At the SevenNet-l3i5 (machine-learned potential) level, tetragonal YSc2AlN4 (No. 139) shows a shear modulus (Hill average) of 120.3 GPa, a Young's modulus (Hill average) of 296.6 GPa, an elastic constant C11 of 312.8 GPa, an elastic constant C12 of 92.98 GPa, an elastic constant C13 of 114.5 GPa and an elastic constant C33 of 413.0 GPa.
At the GW (G0W0 from PBE) level, tetragonal InPS4 (No. 82) shows a computed smallest direct gap of 3.708 eV. Experimentally, InPS4 (I-4) has a band gap of 3.44 eV.